Calculated properties

[PET-OMAD-S (machine-learned potential)] Ta-Al compound Ta₃Al₅ in P4/mmm, No. 123: volume = 16 Å³/atom
[PET-OMAD-S (machine-learned potential)] tungsten vanadium silicide (W₂VSi₃) in Cm, No. 8: volume = 14 Å³/atom
[r2SCAN+rVV10] HfPtS₂Se₂ in Pm, No. 6: volume = 22 Å³/atom
[PBE] W-Ir-Ni compound W₂IrNi in Pmmm, No. 47: volume = 14 Å³/atom
[PBE] ordered Ge₀.₂₅Si₀.₇₅ in Fmm2, No. 42: volume = 22 Å³/atom
[CHGNet 0.3.0 (machine-learned potential)] Mo₂O₃S₃ in C2/m, No. 12, under 5 GPa: volume = 19 Å³/atom
[PBE] Cu2NiSn in Pm, -0.5% uniaxial strain along [100]: volume = 14 Å³/atom [lab value: unstrained Cu2NiSn (Fm-3m): volume = 13.26 Å³/atom (diffraction)]
[optB88-vdW] Bi4SeS in P-3m1: volume = 31 Å³/atom
[PBE] Co3ZnF8 in P2/m, +1.5% uniaxial strain along [010]: volume = 12 Å³/atom
[PBE] In₄Ga₂P₃As₃ in Cm, No. 8, under biaxial strain of -1% in the (001) plane: volume = 26 Å³/atom
[GFN1-xTB (tight binding)] rocksalt gallium mononitride in Fm3̄m, No. 225: volume = 11 Å³/atom [lab value: GaN (P63mc): volume = 11.52 Å³/atom (diffraction)]
[PBE] KAgSeO₆ in P312, No. 149, under 12 GPa: volume = 13 Å³/atom